Computed values

Compound & Symmetry & System & Functional & Remark & Result & measured \\
\hline
Mg$_{2}$Al$_{2}$S$_{2}$Se$_{3}$ & P-3m1, #164 & -4.5% axial strain along [1-100] at fixed cross-section & r2SCAN0 & - & calculated direct gap E$_{g}$,dir 3.595 eV & - \\
Sr$_{2}$CAs$_{2}$BrI & Cm, #8 & - & PBEsol & - & calculated direct gap E$_{g}$,dir 1.152 eV & - \\
Ba2GaSi & Amm2 & - & r2SCAN & doubtful: two programs disagree under PBEsol & cell volume per atom 33.8 A^3/atom & - \\
yttrium indium gallium nitride (YIn$_{3}$GaN$_{5}$) & R3m, #160 & - & r2SCAN & - & m$_{h}$* (harmonic average over directions) 0.479 m_e & - \\
calcium zinc oxide (CaZnO$_{2}$) & Cmcm, #63 & - & HSE06 & - & ΔH$_{f}$ -2.21 eV per atom & - \\
L12 NbRu3 & Pm-3m & -2.4% biaxial strain in the (111) plane & r2SCAN+rVV10 & - & cell volume per atom 14.1 A^3/atom & - \\
rubidium sodium magnesium arsenide (RbNaMg$_{2}$As$_{2}$) & P4mm, #99 & - & PBEsol & doubtful & ⟨ε$_{∞}$⟩ 8.017; polarization-averaged long-wavelength refractive index 2.832 & - \\
In$_{5}$GaAsPSb$_{4}$ & Cm, #8 & - & PET-MAD-S 1.6 (machine-learned potential) & - & polycrystalline longitudinal elastic wave velocity v$_{l}$ 3.809 km/s; isotropic aggregate V$_{S}$ 2.069 km/s; θ$_{D}$ from elastic constants 218.6 K & - \\
Cs$_{2}$AgBiCl$_{6}$ double perovskite & Fm-3m, #225 & - & PBEsol & - & cell volume per atom 30.4 A^3/atom & volume = 31.43 Å³/atom (293 K, diffraction) \\
intermetallic Ti$_{2}$TaRe$_{3}$ & P3m1, #156 & - & HSE06 & - & calculated band-gap energy 0.00 eV & - \\
A15 Nb$_{3}$Au & - & - & r2SCAN & - & cell volume per atom 17.7 A^3/atom & volume = 17.73 Å³/atom (diffraction) \\
InAl4Sb3As2 & R3m & - & HISS+SOC & - & calculated direct gap E$_{g}$,dir 1.165 eV & - \\
barium palladium zinc silicide (BaPdZn$_{2}$Si) & I4mm, #107 & +3% [110]/[001] shear strain & r2SCAN & - & lowest optical-branch frequency at the BZ center (negative for an imaginary mode) 78.53 cm^-1 & - \\
CsKCu$_{2}$Cd$_{2}$S$_{4}$ & Cmm2, #35 & - & PBEsol & - & ΔH$_{f}$ -0.70 eV per atom & - \\
intermetallic Mo$_{2}$PtNi & I4/mmm, #139 & - & r2SCAN & - & bulk resistivity at room temperature 22.3 micro-ohm cm & - \\
zirconium tantalum gold nitride (Zr$_{2}$TaAuN) & P4/mmm, #123 & - & AM05 & - & cell volume per atom 16.4 A^3/atom & - \\